Simulation summary

- wurtzite CdS in P63mc: HSE06 hybrid DFT calculated lowest direct band-gap energy E_dir 1.938 eV [experiment: band gap = 2.5 eV (wurtzite, bulk)]
- LaAlO3 in Imma, at a pressure of 9 GPa: DFT-LDA volume 10.1 Å³/atom [experiment: LaAlO3 (Pm-3m) at ambient pressure: volume = 11.11 Å³/atom (diffraction)]
- GaAl2N3 in P3m1: PBE0@PBE calculated lowest direct band-gap energy E_dir 4.797 eV [experiment: GaAl2N3 (alloy, P63mc): band gap = 4.87 eV (film, optical transmittance and reflectance)]
- ZrSnS2Se2 in Cm, -2.4% biaxial strain parallel to (100): r²SCAN+D3(BJ) unit-cell edge length a 13.71 Å, unit-cell parameter b 3.639 Å, c-axis length 6.376 Å, theoretical density 4.999 g/cm3, average nearest-neighbor distance ⟨dNN⟩ 2.582 Å, d_min(Se–first shell) 2.657 Å
- Sc5AlN6 in P-6m2: HSE06+D3(BJ)-ATM calculated electronic band gap 1.88 eV
- CuInO2 in P4mm, fixed CuGaO2 cell: PBE+D3(BJ) density of electronic states g(E) within roughly 0.2 eV on either side of the Fermi level 0.328 states/eV per atom, average Fermi velocity 5.262 10⁵ m/s
- BC2N in Pmm2, -2.25% biaxial strain in the (100) plane, other dimensions held: SevenNet-0+D3(BJ) (machine-learned potential) (remark: without LO-TO splitting) highest phonon wavenumber at q = 0 (without LO–TO splitting) 1183 cm^-1
- CaC2-type SrC2, under uniaxial strain of +1% in the [001] direction: PET-OMat-S (machine-learned potential) lowest zone-centre optic mode frequency (negative when imaginary) 174.8 cm^-1
- CaCd2As2 in P-3m1, -1.5% biaxial strain in the (0001) plane: MACE-MPA-0 (machine-learned potential) E_strain 4.063 meV per atom, average in-plane normal stress (+ tensile, − compressive) -1.776 GPa
- CaSrSn2O6 in P4/mmm, at a pressure of 12 GPa: DFT-LDA volume 12.1 Å³/atom
- α′-Ag3In, uniaxially strained by +3% along [001], zero transverse strain: DFT (PBE) average nearest-neighbor distance ⟨dNN⟩ 2.995 Å, d_min(In–first shell) 2.995 Å, longest In–X distance (X = first-shell neighbor) 3.041 Å
- In4TeSe2S in P3m1, ordering with P3m1 symmetry, 12% of pairs unlike: DFT-LDA (remark: doubtful: it includes the strain energy of another functional's geometry) ΔE relative to the P3m1 ordered structure (25% unlike pairs) 0.233 meV per atom
- ZrSiN2O in Cc: DFT (PBE) static dielectric constant κ 9.4
- SnGe2STe2 in Cm, under uniaxial strain of +1% in the [010] direction: DFT (PBE) unit-cell edge length a 7.659 Å, unit-cell parameter b 4.247 Å, c-axis length 10.24 Å, theoretical density 5.497 g/cm3, average nearest-neighbor distance ⟨dNN⟩ 2.723 Å, d_min(Sn–first shell) 2.766 Å
- Nb3MoSe8 in Pmm2, (010) plane strained biaxially by +3%, remaining dimensions unchanged: r2SCAN meta-GGA (remark: doubtful: the k-mesh, or the interpolation on it, may be too coarse) density of electronic states g(E) within roughly 0.4 eV on either side of the Fermi level 0.603 states/eV per atom
- Ag2ZnGeS4 in I-42m: SevenNet-0 (machine-learned potential) K0 53 GPa
- delta-NbN: DFT (PBE) K0 309 GPa [experiment: bulk modulus = 348 GPa]
- MoRe3S4Te4 in R3m: PET-MAD-S 1.6 (machine-learned potential) elastic stiffness c44 28.69 GPa, Hill-averaged Poisson ratio 0.297, vL (polycrystal) 3.700 km s⁻¹, aggregate shear-wave velocity VS 1.987 km s⁻¹, ΘD (elastic) 237.3 K
- SrBr2 in Fm-3m, fixed SrCl2 cell: DFT (PBE) Hill-averaged Poisson ratio 0.384, vL (polycrystal) 3.996 km s⁻¹, aggregate shear-wave velocity VS 1.737 km s⁻¹, ΘD (elastic) 189.9 K
- PbHgSe2, sheet, +0.75% biaxial strain in its plane: DFT-LDA electron affinity 5.50 eV
- MgPtO2 in R-3m, uniaxially strained by +3% along [11-20], zero transverse strain: DFT (PBE) average nearest-neighbor distance ⟨dNN⟩ 1.971 Å, d_min(Pt–first shell) 1.943 Å, longest Pt–X distance (X = first-shell neighbor) 1.943 Å
- MnSnS3 in R3: HSE06 hybrid DFT calculated electronic band gap 0.00 eV
- gamma-TiAl, under uniaxial strain of -2% in the [100] direction: revTPSS volume 15.7 Å³/atom
- MgSnO2 in P4/nmm: rev-vdW-DF2 unit-cell edge length a 3.941 Å, c-axis length 8.966 Å, theoretical density 4.173 g/cm3, average nearest-neighbor distance ⟨dNN⟩ 2.125 Å